HSE06 run on KTaO3(10-11) slab (R-3, No. 148), 13.6 Å slab finished: theoretical band gap Eg = 5.80 eV; vs expt.: bulk KTaO3 (Pm-3m): band gap = 3.6 eV (powder, diffuse reflectance absorption spectroscopy)
r²SCAN+D3(BJ) run on Cu2TlAlS4 (I-4, No. 82) (remark: doubtful: it includes the strain energy of another functional's geometry) finished: E_f = -0.67 eV/atom
HSE06 run on U3O8(100) slab (Cmmm, No. 65), 3.5 Å slab (remark: doubtful: it includes the strain energy of another functional's geometry) finished: specific surface energy = 0.70 J/m²
PBEsol+U run on SrCo2N2 (I4/mcm) finished: theoretical energy gap between occupied and unoccupied states = 0.000 eV
N12 run on Ta3V2Re6Si (Cmmm, No. 65) finished: average volume per atom = 14.7 A^3/atom
PET-OMat-S (machine-learned potential) run on Cs2HfBrI5 (I4mm, No. 107), neutral antisite iodine on the hafnium sublattice (I_Hf), 36-site supercell, all Δμ = 0 relative to the elemental phases finished: formation energy = 6.36 eV
PBEsol run on MoIr4Cu3Al4(100) slab (C2, No. 5), 12.2 Å slab finished: DOS near EF (about ±0.2 eV) = 0.581 states/eV per atom
SCAN+rVV10 run on In5GaP6 (C2), neutral P vacancy (site 1 of 3), 36-atom cell (remark: doubtful: the moment doesn't fit the electron count, so bands are partly filled on this k-mesh) finished: theoretical widest gap in the density of states around EF = 0.517 eV, theoretical energy gap between occupied and unoccupied states = 0.000 eV
r²SCAN+D3(BJ) run on Mo3Re2S7Te3 (Cm, No. 8), isolated sheet, thickness 1 layer (remark: doubtful) finished: E_vac − E_VBM = 5.22 eV
r²SCAN run on FeB2(10-10) slab (P63/mmc, No. 194), 9.6 Å slab finished: theoretical band gap Eg = 0.00 eV
PET-MAD-S 1.6 (machine-learned potential) run on ordered LiSr0.5Ca0.5MgSiN3 (C2, No. 5) finished: shear modulus (VRH average) = 73.92 GPa, polycrystalline Young's modulus (Hill) = 180.0 GPa, largest normal-mode wavenumber at the simulation cell's Brillouin-zone center = 918.3 cm^-1, formation energy referenced to the C2/m phases of LiCaMgSiN3 and LiSrMgSiN3 = 2.222 meV atom⁻¹, polycrystalline Poisson's ratio ν (Hill average) = 0.217, longitudinal acoustic velocity (polycrystalline average) = 7.910 km/s
HISS run on Bi2AsS2 (C2/m), (010) surface, 6.1 Å film finished: E_vac − E_CBM = 4.39 eV
HSEsol run on InClBr2 (C2, No. 5), isolated sheet, layer count 2 finished: theoretical lowest direct band-gap energy E_dir = 4.287 eV
r²SCAN+D3(BJ) run on Ca2SnO4 (Pbam, No. 55), scandium-for-calcium substitution (Sc_Ca), site fraction 1/8 finished: energy of substitution = 0.53 eV
r²SCAN run on K3NbO2S2 (Fmm2, No. 42) finished: E_f = -1.96 eV/atom
HSE06 run on SrTiSn3 (P63/mmc, No. 194), vanadium-for-titanium substitution, site fraction 1/6 finished: energy of substitution = 0.50 eV
r²SCAN run on InGaSe3 (Cc, No. 9) finished: E_f = -0.69 eV/atom
HSEsol run on VTeSe4 (C2/m, No. 12), isolated sheet, thickness 1 layer finished: largest local spin magnetic moment μ_spin = 1.734 μB
r²SCAN run on ZrS2(001) slab (Fd-3m, No. 227), 5.1 Å slab finished: E_vac − E_CBM = 4.59 eV
mBEEF run on Ca4MgTe4S (Immm) finished: E_f = -1.71 eV/atom
PBEsol run on SrAg2AuGa4 (I4/mmm, No. 139) finished: calculated density = 7.929 g cm⁻³, ⟨dNN⟩ = 2.717 Å, cell length a = 6.160 Å, cell length c = 17.20 Å, average distance between Ag and its 5 nearest neighbours = 2.640 Å, average distance between Au and its 5 nearest neighbours = 2.641 Å
EAM (force field) run on TaW3Mo4 (Immm, No. 71) finished: average volume per atom = 16.0 A^3/atom
HSE06 run on Ba2Au4Ga3Sb (C222, No. 21), lanthanum-for-barium substitution (La_Ba), site fraction 1/6 finished: DOS near EF (about ±0.4 eV) = 0.420 states/eV per atom
PBEsol run on Mg3S2Se (Cm, No. 8) finished: me* = 0.23 mₑ